Calculations on Ge2N2O (Cmc21) with WC yield a calculated direct band gap of 2.662 eV.

Calculations on Al2As2InP (Imm2) with HSE yield a calculated direct band gap of 1.948 eV.

Calculations on the Al5AsP4(11-20) surface (R3m) (7.8 Å thick film) with HSE yield a calculated direct band gap of 2.218 eV.

As measured, bulk Ba2O6TaY (Fm-3m) has a band gap of 4.6 eV (powder, diffuse reflectance). Calculations on the Ba2O6TaY(110) surface (Fm-3m) (8.9 Å thick film) with GGA-PBEsol yield a calculated direct band gap of 2.340 eV.